Simulation summary

Formula & Symmetry & System & Method & Remark & Result & observed \\
\hline
Ge1 Si2 Sn1 & P$\bar{4}$m2 & -3% [001] uniaxial strain & GFN1-xTB (tight binding) & without LO-TO splitting & highest-frequency Γ mode without LO–TO splitting 356 cm^-1 & - \\
rhombohedral KNbO3 & R3m & - & DFT (PBE) & without LO-TO splitting & highest-frequency Γ mode without LO–TO splitting 586 cm^-1 & highest zone-centre phonon 600 cm⁻¹ (A1(TO) frequency) \\
LaCu & Pm-3m & - & DFT (PBEsol) & - & elastic stiffness c44 22.61 GPa; Hill-averaged Poisson ratio 0.359; longitudinal wave speed c$_{L}$ in a polycrystal 3.393 km/s; aggregate shear-wave velocity V$_{S}$ 1.590 km/s; Debye temperature (elastic) 187.1 K & - \\
Hf1 Mo1 N3 Ti1 & P3m1 & - & PET-OMAD-S (machine-learned potential) & - & lowest Γ-point phonon frequency excluding acoustic modes (imaginary reported as negative) 107.2 cm^-1 & - \\
Sr2ZrHfO6 & P4/mmm & at 8 GPa & revPBE & - & CBM effective mass 0.49 m_0 & - \\
Mo1 Te4 Ti1 & P$\bar{3}$m1 & - & rev-vdW-DF2 & - & cell parameter a 3.622 angstrom; lattice parameter c 27.59 angstrom; mass density 6.932 g/cm3; mean nearest-neighbour (NN) spacing 2.756 angstrom; shortest Mo nearest-neighbour distance 2.747 angstrom; maximum first-shell bond length around molybdenum 2.748 angstrom & - \\
Na1 O4 Zn1 & P2/m & +1.5% [010] uniaxial strain & DFT (PBEsol) & - & N(E) within ~0.2 eV of E$_{F}$ 0.770 states/eV per atom; total energy per atom referenced to zero strain 0.580 meV/atom; uniaxial tensile stress (negative in compression) 1.080 GPa & - \\
B2 potassium bromide & - & - & DFT-LDA & - & atomic volume 28 Å³ per atom & KBr (Fm-3m): volume 35.69 Å³/atom (diffraction) \\
S1 Te1 Ti1 & P$\bar{3}$m1 & using the MoSTe cell parameters & r2SCAN+rVV10 & - & N(E) within ~0.2 eV of E$_{F}$ 0.802 states/eV per atom; spin polarization P close to the Fermi level 27.11 %; maximum site-projected spin moment 0.255 Bohr magnetons & - \\
WMoTe4 & - & sheet & PBE0 & - & calculated min. direct gap 2.171 eV & - \\
Ge2 S1 Se1 & Amm2 & - & PBE0 & - & calculated band-gap energy 1.5 eV & Ge2 S1 Se1 (alloy, Pnma): band gap 1.28 eV (optical absorption) \\
Al1 In3 N4 & P3m1 & - & HSE06 hybrid DFT & - & calculated min. direct gap 1.295 eV & - \\
As2 Ga3 P1 & P6$_{3}$mc & - & DFT (PBE) & - & energy measured from that of the P3m1 ordering with an unlike-pair fraction of 17% 0.168 meV/atom & - \\
As2 Ga5 P2 Sb1 & R3m & - & DFT (PBE) & - & mass density 4.770 g/cm3; mean nearest-neighbour (NN) spacing 2.448 angstrom; cell parameter a 4.062 angstrom; lattice parameter c 49.85 angstrom; mean Ga-site bond distance (CN = 4) 2.491 angstrom & - \\
H2 K1 N1 & P4$_{2}$/ncm & - & r2SCAN meta-GGA & - & CBM effective mass 0.42 m_0 & - \\
In1 N2 Y1 & R$\bar{3}$m & using the ScInN$_{2}$ cell parameters & DFT (PBE) & - & calculated min. direct gap 1.146 eV & - \\
Al1 In1 N2 & Cm & (001)-plane biaxial strain: -0.75% & HSE06 hybrid DFT & - & calculated band-gap energy 2.4 eV & Al0.5In0.5N (alloy, wurtzite, P63mc): optical gap 2.56 eV (film, sputtered on sapphire, degenerate n-type 10^20-10^21 cm-3, Burstein-Moss shifted) \\
WNbGe2Si2 & P4mm & - & SCAN & - & atomic volume 15 Å³ per atom & - \\
F3 P1 Y2 & Cmmm & - & DFT (PBEsol) & - & atomic volume 23 Å³ per atom & - \\
Bi1 S1 Sb1 Te2 & R3m & - & r2SCAN meta-GGA & - & calculated band-gap energy 0.4 eV & - \\
Hf2 Nb1 Sc1 & Pmm2 & (001)-plane biaxial strain: -0.75% & DFT (PBE) & - & maximum first-shell bond length around hafnium 3.297 angstrom; perpendicular strain ε$_{⊥}$ along the (001) normal 0.749 % & - \\
Al1 As1 Ga1 Sb1 & Pmm2 & - & DFT (PBEsol) & without LO-TO splitting & highest-frequency Γ mode without LO–TO splitting 342 cm^-1 & - \\
ZrGeO$_{4}$ (zirconium orthogermanate) & P$\bar{4}$m2 & at 6 GPa & GLLB-SC & doubtful & directionally averaged hole effective mass (harmonic mean) 2.093 m_0 & - \\
Ga1 In1 P2 & P3m1 & (0001)-plane biaxial strain: -0.8% & DFT (PBE) & - & atomic volume 23 Å³ per atom & - \\